| compound | space group | theory | remark | result | observed |
|---|---|---|---|---|---|
| Nb₂CrB₂ (niobium chromium boride) | P4/mbm | DFT-LDA | doubtful: it includes the strain energy of another functional's geometry | formation energy -0.66 eV per atom | - |
| Cu₃TaSe₄ (copper tantalum selenide) | P4̄3m | DFT (PBEsol) | - | lattice constant a 5.602 Å; density 6.494 g/cm³; mean distance to the nearest neighbour 2.434 Å | a = 5.664 Å (powder) |
| Al₄PAs₂Sb | Pmm2 | PBE+D4 | - | mean electron effective mass 0.24 electron masses | - |
| ZrRuSi2 | Pmc21 | DFT (PBEsol) | - | density of states within about 0.2 eV of the Fermi level 0.471 states/eV per atom | - |